Calculated properties

trigonal Mg3CdHg5Zn3S12 (space group P31m) by LDA (remark: doubtful: it includes the strain energy of another functional's geometry) -> ΔHf -0.74 eV atom⁻¹
GeSSe (space group P3m1), neutral S vacancy (site 2 of 2), 24-atom cell by PBE+D3(BJ) -> calculated electronic gap between occupied and empty levels 0.000 eV
rhombohedral ordered Hf0.5Zr0.5C (space group R-3m), neutral Vac(Hf) defect, supercell size: 28 atoms, reference: pure elements by r²SCAN+D3(BJ)+SOC -> energy of formation 10.08 eV
chalcopyrite MgSiN2 (space group I-42d), (110) surface, 6.5 Å film by PBEsol -> E_vac − E_CBM 2.92 eV
CuSnO2 (space group P4mm), sheet, 2 layers by PBEsol+D3(BJ) (remark: doubtful: the k-mesh, or the interpolation on it, may be too coarse) -> WF 5.03 eV
δ′-dititanium nitride (space group I4_1/amd), neutral Ti(i) defect, 30 atoms per supercell by PBEsol -> maximum atomic displacement in the host lattice 0.950 angstrom
RhPb2 (space group I4/mcm), (101) surface, 6.6 Å film by PET-OMAD-S (machine-learned potential) -> γ_surf 0.69 J/m^2
hexagonal CoAg(11-20) surface (space group P-6m2), t_film = 4.1 Å by PBE -> mean nearest-neighbor separation 2.477 angstrom, vertical distance between the film's topmost and bottommost nuclei 2.962 angstrom, separation of the closest pair of atoms 2.107 angstrom
rhombohedral K4ZnP2(11-20) surface (space group R-3m), t_film = 11.2 Å by r²SCAN -> IP 2.73 eV
trigonal tellurium by PBEsol -> V/N 32.0 Å³/atom [measured: volume 33.77 Å³/atom (diffraction)]
Sc2AlInN4 (space group Cm) by PBEsol -> ΔHf -1.46 eV atom⁻¹
monoclinic Bi3SbS2Te4 (space group Cm), two-dimensional (2D) nanosheet, 1L by rVV10 -> calculated bandgap 0.87 eV